First-principles data

polar Pca2₁ Hf0.5Zr0.5O2 with cation-site Y and anion-site F fractions of 6.25% and 3.12% respectively, zero external stress, random alloy modelled by one Hf15Zr15Y2O62F2 SQS
functional: DFT-HSE06
remark: not checked against measurements
lattice constant a: 5.274 Å
lattice constant b: 5.063 Å
lattice constant c: 5.098 Å

random hcp Ru0.917Pt0.083 alloy
functional: DFT-r2SCAN
lattice constant a: 2.711 Å
lattice constant c: 4.284 Å
mean Pt-Pt bond length: 2.698 Å
mean Pt-Ru bond length: 2.703 Å
mean Ru-Ru bond length: 2.678 Å

indium phosphide (F-43m, #216), at a constant hydrostatic pressure of 4 GPa
functional: RPBE
lattice constant a: 5.891 Å
lab value: InP (cubic, F-43m) at ambient pressure: a = 5.869 Å

Pca2₁ HfO2 with 6.25% Al on cation sites and compensating vacancies on 1.56% of O sites, dopants filling adjacent cation planes perpendicular to the b axis in turn, unstrained Hf30Al2O63 supercell
functional: DFT-PBEsol
remark: not checked against measurements
lattice constant a: 5.228 Å
lattice constant b: 5.005 Å
lattice constant c: 5.044 Å

polar orthorhombic (Pca21) HfO2 with Mg on 3.12% of the cation sites and compensating vacancies on 1.56% of the O sites, (111) film, 0% biaxial strain, one Hf31MgO63 SQS
functional: DFT (LDA)
remark: not checked against measurements
lattice constant a: 5.176 Å
lattice constant b: 4.982 Å
lattice constant c: 5.006 Å

rock-salt MgO with 1 Be for Mg in 16 formula units, (111) film at -2% biaxial strain, space group Cm, pseudocubic axes a ≤ b ≤ c
functional: r2SCAN+rVV10
remark: not checked against measurements
lattice constant a: 4.129 Å
lattice constant b: 4.129 Å
lattice constant c: 4.141 Å
volume per formula unit: 17.65 Å³
largest deviation of a cell angle from 90°: 1.3 degrees

tetratin triphosphide (R-3m, #166)
functional: DFT-r2SCAN
lattice constant a (hexagonal axes): 3.986 Å
lattice constant c (hexagonal axes): 35.589 Å

wurtzite GaN with Y on 16.7% of the cation sites, (0001) film at 0% biaxial strain, one quasi-random Ga40Y8N48 cell
functional: r2SCAN+rVV10
remark: not checked against measurements
lattice constant a: 3.284 Å
lattice constant c: 5.246 Å

hcp titanium
functional: DFT-PBEsol
remark: the lattice has imaginary phonons at 295 K in one or more functionals
lattice constant a: 2.901 Å
lattice constant c: 4.5903 Å
lab value: a = 2.95 Å (α, 298 K)

β-molybdenum monoboride (Cmcm, #63), cell edges c, a, b in order of increasing length
functional: DFT-r2SCAN
lattice constant a: 3.147 Å
lattice constant b: 8.493 Å
lattice constant c: 3.083 Å
lab value: a = 3.142, b = 8.496, c = 3.072 Å (on the paper's own axes)

layered hexagonal phase of AlN with a gadolinium cation fraction of 8.33%, constrained to stay flat, Al44Gd4N48 SQS supercell, one configuration, coherent with wurtzite (0001) at +2% biaxial strain
functional: DFT (LDA)
remark: not checked against measurements
lattice constant a: 3.214 Å
lattice constant c: 4.384 Å

MnP-type nickel monosilicide
functional: DFT-PBEsol
lattice constant a: 5.1007 Å
lattice constant b: 3.3578 Å
lattice constant c: 5.5126 Å
lab value: a = 5.178, b = 3.331 Å (orthorhombic Pnma, Pnma setting, powder XRD, on the paper's own axes)

Al0.67Sc0.33N (wurtzite), Ti content 18.8% of cation sites, compensating cation vacancies 6.25% of cation sites, zero external stress, random alloy modelled by one Al20Sc16Ti9N48 SQS
functional: DFT-r2SCAN
remark: not checked against measurements
lattice constant a: 3.420 Å
lattice constant c: 4.537 Å

rock salt Al0.67Sc0.33N with Mg on 8.33% of the cation sites and O on 8.33% of the anion sites, stress-free, one quasi-random Al28Sc16Mg4N44O4 cell
functional: r2SCAN+rVV10
remark: not checked against measurements
lattice constant a: 4.229 Å

polar orthorhombic (Pca21) HfO2 with Nd on 12.5% of the cation sites and compensating vacancies on 3.12% of the O sites, zero external stress, random alloy modelled by one Hf28Nd4O62 SQS
functional: r2SCAN+rVV10
remark: not checked against measurements; the polar phase is strongly distorted
lattice constant a: 5.228 Å
lattice constant b: 5.092 Å
lattice constant c: 5.142 Å

anatase TiO2:Y,Cl (1 Y replacing Ti, 1 Cl replacing O, 16-formula-unit cell), zero-stress geometry in Pm, lowest-energy atomic arrangement found, directions of the perfect anatase cell, taking a ≤ b
functional: DFT (LDA)
remark: not checked against measurements; its symmetry isn't settled; one mode may be slightly unstable
lattice constant a: 3.769 Å
lattice constant b: 3.797 Å
lattice constant c: 9.648 Å
volume per formula unit: 34.52 Å³
largest deviation of a cell angle from 90°: 0.5 degrees